[HSE06] BaPdZn2 in R-3m, #166, +3.6% biaxial strain in the (0001) plane: frequency of the lowest Γ-point optical mode (negative values denote imaginary frequencies) = 46.10 1/cm
[PET-MAD-S 1.6+D3(BJ) (machine-learned potential)] SbSe2S3F in P1, #1: compression modulus = 14 GPa
[optB88-vdW] BiGaTe3 in Cmc21: formation enthalpy = -0.2 eV atom⁻¹
[PET-OMAD-S (machine-learned potential)] silicon disulfide in Pna2_1, #33, +1.5% biaxial strain in the (001) plane (remark: without LO-TO splitting): highest Γ-point phonon frequency = 558 1/cm [lab value: unstrained SiS2 (bulk chain structure of edge-sharing tetrahedra, Ibam): highest zone-centre phonon 630 cm⁻¹ (Raman)]